## Ag2 Au1 In1 (space group P3m1, #156)
DFT-PBEsol results
lattice constant a: 2.993 Å
lattice constant c: 9.341 Å
density: 12.08 g/cm³
mean distance to the nearest neighbour: 2.879 Å

## bct Sn (space group I4/mmm, #139)
DFT (r2SCAN) results
lattice constant a: 3.533 Å
lattice constant c: 4.346 Å
density: 7.267 g/cm³
mean distance to the nearest neighbour: 3.311 Å
mean distance from Sn to its 12 nearest neighbours: 3.385 Å
observed: a = 3.182, c = 5.831 Å (diffraction); Sn (white tin (tetragonal), I41/amd): density = 7.31 g/cm³

## stishovite (SiO2), -2% uniaxial strain along [110]
DFT-PBEsol results
lattice constant a: 4.152 Å
lattice constant c: 2.695 Å
density: 4.296 g/cm³
mean distance to the nearest neighbour: 1.768 Å
shortest distance from Si to its first shell of neighbours: 1.761 Å
longest distance from Si to its first shell of neighbours: 1.808 Å
observed: unstrained SiO2 (P42/mnm): a = 4.181, c = 2.666 Å (diffraction); unstrained SiO2 (stishovite, P42/mnm): density = 4.3 g/cm³ (approximate value)

## hcp Cd (space group P63/mmc)
DFT-PBEsol results
lattice constant a: 2.959 Å
lattice constant c: 5.541 Å
density: 8.887 g/cm³
mean distance to the nearest neighbour: 2.959 Å
mean distance from Cd to its 12 nearest neighbours: 3.107 Å
observed: a = 2.979, c = 5.617 Å (hcp, 298 K), density = 8650 kg/m³ (hcp, 293 K)

## zinc-blende GaP (space group F-43m), at 2 GPa
DFT-PBEsol results
lattice constant a: 5.399 Å
density: 4.251 g/cm³
mean distance to the nearest neighbour: 2.338 Å
shortest distance from Ga to its first shell of neighbours: 2.338 Å
longest distance from Ga to its first shell of neighbours: 2.338 Å
change in volume: -2.213 %
observed: GaP (F-43m) at ambient pressure: density = 4.1297 g/cm³ (single crystal, 300 K); GaP (zincblende, F-43m) at ambient pressure: a = 5.451 Å (300 K)

## rock-salt PbS
DFT-PBEsol results
lattice constant a: 5.898 Å
density: 7.747 g/cm³
mean distance to the nearest neighbour: 2.949 Å
shortest distance from S to its first shell of neighbours: 2.949 Å
longest distance from S to its first shell of neighbours: 2.949 Å
observed: a = 5.936 Å (galena), density = 7500 kg/m³, or 7.5 g/cm³ (cubic, 299 K)

## antifluorite Na2S (space group Fm-3m, #225), at 6 GPa
DFT-PBEsol results
lattice constant a: 6.197 Å
density: 2.178 g/cm³
mean distance to the nearest neighbour: 2.683 Å
shortest distance from S to its first shell of neighbours: 2.683 Å
longest distance from S to its first shell of neighbours: 2.683 Å
change in volume: -13.71 %
observed: Na2S (Fm-3m) at ambient pressure: density = 1.856 g/cm³ (293 K); Na2S (antifluorite, Fm-3m) at ambient pressure: a = 6.526 Å

## wurtzite AlN, +1.5% uniaxial strain along [11-20]
DFT-PBEsol results
lattice constant a: 3.116 Å
lattice constant c: 4.973 Å
density: 3.225 g/cm³
mean distance to the nearest neighbour: 1.895 Å
shortest distance from N to its first shell of neighbours: 1.895 Å
longest distance from N to its first shell of neighbours: 1.906 Å
observed: unstrained AlN (P63mc): a = 3.11, c = 4.98 Å (bulk), density = 3.255 g/cm³

## FeSi-type PtAl
DFT-PBEsol results
lattice constant a: 4.868 Å
density: 12.79 g/cm³
mean distance to the nearest neighbour: 2.596 Å
observed: a = 4.85 Å (cubic), density = 12.8 g/cm³ (X-ray)

## wurtzite BP (space group P63mc, #186), at 16 GPa
DFT-PBEsol results
lattice constant a: 3.094 Å
lattice constant c: 5.139 Å
density: 3.258 g/cm³
mean distance to the nearest neighbour: 1.901 Å
shortest distance from B to its first shell of neighbours: 1.901 Å
longest distance from B to its first shell of neighbours: 1.919 Å
observed: BP (F-43m) at ambient pressure: density = 2.89 g/cm³

## cubic HgTe (space group F-43m, #216)
DFT (r2SCAN) results
lattice constant a: 6.578 Å
density: 7.660 g/cm³
mean distance to the nearest neighbour: 2.848 Å
shortest distance from Hg to its first shell of neighbours: 2.848 Å
longest distance from Hg to its first shell of neighbours: 2.848 Å
observed: a = 6.41 Å (zincblende (B3)), density = 8120 kg/m³, or 8.12 g/cm³ (cubic)

## Cd1 Hg1 S1 Se1 (space group P3m1, #156)
DFT-PBEsol results
lattice constant a: 4.237 Å
lattice constant c: 6.912 Å
density: 6.551 g/cm³
mean distance to the nearest neighbour: 2.563 Å

## gersdorffite-P213 (NiAsS)
DFT-PBEsol results
lattice constant a: 5.611 Å
density: 6.229 g/cm³
mean distance to the nearest neighbour: 2.310 Å
observed: a = 5.68 Å (cubic), density = 5.9 g/cm³ (gersdorffite, average for mineral)

## Heusler ZrCu2Al
DFT-PBEsol results
lattice constant a: 6.172 Å
density: 6.931 g/cm³
mean distance to the nearest neighbour: 2.672 Å
observed: a = 6.215 Å (Cu2MnAl type)

## rock-salt SrTe, at 2 GPa
DFT-PBEsol results
lattice constant a: 6.491 Å
density: 5.228 g/cm³
mean distance to the nearest neighbour: 3.245 Å
shortest distance from Te to its first shell of neighbours: 3.245 Å
longest distance from Te to its first shell of neighbours: 3.245 Å
change in volume: -4.877 %
observed: SrTe (rock salt, Fm-3m) at ambient pressure: a = 6.65 Å; SrTe (rock-salt, Fm-3m) at ambient pressure: density = 4.83 g/cm³

## SrFe2As2 (space group Fmmm)
DFT-PBEsol results
lattice constant a: 5.562 Å
lattice constant b: 5.563 Å
lattice constant c: 11.22 Å
density: 6.680 g/cm³
mean distance to the nearest neighbour: 2.475 Å
mean distance from Sr to its 16 nearest neighbours: 3.326 Å
observed: a = 5.518, b = 5.578, c = 12.296 Å (diffraction, on the paper's own axes); SrFe2As2 (ThCr2Si2 type, I4/mmm): density = 6.098 g/cm³ (single crystal, 250 K, single-crystal x-ray diffraction)

## fluorite-type AuIn2
DFT-PBEsol results
lattice constant a: 6.523 Å
density: 10.21 g/cm³
mean distance to the nearest neighbour: 2.825 Å
shortest distance from In to its first shell of neighbours: 2.825 Å
longest distance from In to its first shell of neighbours: 2.825 Å
observed: a = 6.52 Å (fluorite, 298 K), density = 10.3 g/cm³

## Al1 As2 B1 (space group R3m, #160), at 15 GPa
DFT-PBEsol results
lattice constant a: 3.495 Å
lattice constant c: 18.09 Å
density: 4.883 g/cm³
mean distance to the nearest neighbour: 2.100 Å
shortest distance from B to its first shell of neighbours: 2.006 Å
longest distance from B to its first shell of neighbours: 2.106 Å

## CuInTe2 (space group I-42d)
DFT-PBEsol results
lattice constant a: 6.182 Å
lattice constant c: 12.39 Å
density: 6.080 g/cm³
mean distance to the nearest neighbour: 2.620 Å
observed: a = 6.179, c = 12.36 Å, density = 6.1 g/cm³ (chalcopyrite)

## Ga1 N2 Sc1 (space group R-3m, #166)
DFT-PBEsol results
lattice constant a: 3.105 Å
lattice constant c: 14.75 Å
density: 5.771 g/cm³
mean distance to the nearest neighbour: 2.162 Å
shortest distance from Sc to its first shell of neighbours: 2.199 Å
longest distance from Sc to its first shell of neighbours: 2.199 Å

## CsAu (space group Pm-3m)
DFT-PBEsol results
lattice constant a: 4.169 Å
density: 7.562 g/cm³
mean distance to the nearest neighbour: 3.610 Å
shortest distance from Au to its first shell of neighbours: 3.610 Å
longest distance from Au to its first shell of neighbours: 3.610 Å
observed: a = 4.258 Å (293 K, diffraction), density = 7.065 g/cm³ (CsCl type)

## TiTaMo2 (space group Fm-3m)
DFT (r2SCAN) results
lattice constant a: 6.375 Å
density: 10.79 g/cm³
mean distance to the nearest neighbour: 2.760 Å

## rock-salt KI
DFT-PBEsol results
lattice constant a: 7.015 Å
density: 3.194 g/cm³
mean distance to the nearest neighbour: 3.507 Å
shortest distance from K to its first shell of neighbours: 3.507 Å
longest distance from K to its first shell of neighbours: 3.507 Å
observed: a = 7.07 Å, density = 3.13 g/cm³ (B1)

## cubic perovskite CsCdBr3 (space group Pm-3m)
DFT-PBEsol results
lattice constant a: 5.488 Å
density: 4.873 g/cm³
mean distance to the nearest neighbour: 2.971 Å
observed: a = 5.33 Å (diffraction); CsCdBr3 (hexagonal, P63/mmc): density = 4.77 g/cm³